We ran r²SCAN+U shifted to the HSE06 gap on Ag3UCl8 (silver uranium chloride) (space group C222) and found that its refractive index at 589 nm (along a) is 2.01, its refractive index at 589 nm (along b) is 1.98 and its refractive index at 589 nm (along c) is 2.08. When Ti3Fe4Ge2Si2 (space group Immm) is calculated with r2SCAN meta-GGA, the field gradient Vzz (Si) is 2.46 ×10²¹ V/m² and the field gradient's asymmetry (Si) is 0.65. When CaCrCuAs2 (calcium chromium copper arsenide) (space group I-4m2) is calculated with r2SCAN meta-GGA, the mean Bader basin volume (Ca) is 14.7 Å³, the mean Bader basin volume (Cr) is 12.6 Å³, the mean Bader basin volume (Cu) is 14.2 Å³ and the mean Bader basin volume (As) is 27.1 Å³. We ran r2SCAN meta-GGA on RhUS3 (rhodium uranium sulfide) (space group Pnma) and found that its bulk over shear modulus is 2.37, its longitudinal sound speed is 4.58 km/s, its transverse sound speed is 2.38 km/s, its mean sound speed is 2.66 km/s, its Debye temperature is 299 K and its minimum lattice thermal conductivity is 0.74 W/(m K). When CaSb10O10S6 (space group C2/c) is calculated with r2SCAN meta-GGA, the electrons per atom (filled shells, S 3p) is 4.6 and the band centre from the valence band top (filled shells, S 3p) is -2.20 eV. When Be2Te7Cl6 (space group Pnnm) is calculated with r²SCAN+rVV10 shifted to the HSE06 gap, the calculated onset above band gap is 0.42 eV, the onset of direct absorption at 10 per μm is 2.32 eV, the direct absorption at 589 nm is 0.00 per μm and the efficiency of an ideal solar cell 0.5 μm thick by direct absorption is 14.2 %. We ran r2SCAN meta-GGA on Y3Ir2 intermetallic (space group R-3) and found that its volume is 23 Å³/atom. When ScAl3 (space group P63/mmc) is calculated with r2SCAN meta-GGA, the elastic constant (C11) is 178 GPa, the elastic constant (C12) is 45.1 GPa, the elastic constant (C13) is 46.1 GPa, the elastic constant (C33) is 202 GPa and the elastic constant (C44) is 82.6 GPa. We ran r2SCAN meta-GGA on La3NiRh intermetallic (space group C2/m) and found that its wavelength (dip in reflectance) is 450 nm and its reflectance (dip in reflectance) is 48 %. We ran r2SCAN meta-GGA on Ho2Re3Si5 (holmium rhenium silicide) (space group P4/mnc) and found that its states at Fermi level with spin-orbit coupling is 0.36 per eV per atom. When CaZnSi3O8 (space group P-1) is calculated with r2SCAN meta-GGA, the bulk modulus is 84 GPa. We ran HSE06 hybrid DFT on Cs2SnBr5Cl (space group I4mm) and found that its calculated least direct gap is 2.46 eV, its calculated band gap with spin-orbit coupling is 2.38 eV and its calculated least direct gap with spin-orbit coupling is 2.38 eV. When C10H5FO3 (P-1) is measured, the volume is 10.53 Å³/atom (293 K, diffraction). When C10H5FO3 (space group P-1) is calculated with r²SCAN+rVV10, the volume is 10 Å³/atom. When Ca4YTe5 (space group I4/mmm) is calculated with r²SCAN+rVV10, the mean Bader basin volume (Ca) is 14.6 Å³, the mean Bader basin volume (Y) is 17.8 Å³ and the mean Bader basin volume (Te) is 46.9 Å³. We ran r2SCAN meta-GGA on YZr3C2S2 (space group P3m1) and found that its unscreened plasma energy of free electrons is 3.22 eV, its least unscreened plasma energy over polarisations is 1.47 eV, its lowest plasmon is 19.16 eV, its sunlight absorbed by an opaque piece is 53 %, its daylight through a 10 nm film is 43 % and its width of hyperbolic range is 0.15 eV. When Ti6CuZn5 intermetallic (space group Cmmm) is calculated with r2SCAN meta-GGA, the resistivity times mean free path along worst axis is 72.5 ×10⁻¹⁶ Ω m². When Sc4Pt3Ge (scandium platinum germanide) (space group R-3m) is calculated with r2SCAN meta-GGA, the shear modulus is 35.3 GPa, the Young's modulus is 97.4 GPa, the Poisson ratio is 0.38, the density is 9.66 g/cm³, the hydrostatic bulk modulus is 133 GPa and the universal anisotropy index is 1.0. When LaAgSnSe3 (lanthanum silver tin selenide) (space group Pnma) is calculated with r²SCAN+rVV10, the energy of formation is -1.1 eV/atom. When V4Mo3Pd (space group P4/mmm) is calculated with r2SCAN meta-GGA, the elastic constant (C11) is 337 GPa, the elastic constant (C12) is 198 GPa, the elastic constant (C13) is 157 GPa, the elastic constant (C33) is 377 GPa, the elastic constant (C44) is 52.4 GPa and the elastic constant (C66) is 126 GPa. We ran r²SCAN+U on YbPuO4 (space group R-3m) and found that its electrons per atom (filled shells, Pu 5f) is 4.7, its band centre from the valence band top (filled shells, Pu 5f) is -1.63 eV, its electrons per atom (filled shells, O 2p) is 4.7 and its band centre from the valence band top (filled shells, O 2p) is -2.66 eV. When La2Pd6SiB (space group R-3m) is calculated with r2SCAN meta-GGA, the energy of formation is -0.8 eV/atom. When Sc5Co4Si10 (scandium cobalt silicide) (space group P4/mbm) is calculated with r2SCAN meta-GGA, the mean interband ε2 from 800 to 2500 nm is 28. We ran r2SCAN meta-GGA on paraelectric LiTaO3 and found that its mean electron mass is 0.68 m_e. When TlYGeCl6 (space group P312) is calculated with r²SCAN with spin–orbit coupling, the valence spin splitting is 0.00 meV, the valence spin splitting coefficient α is 0.07 eV Å and the conduction spin splitting is 30 meV.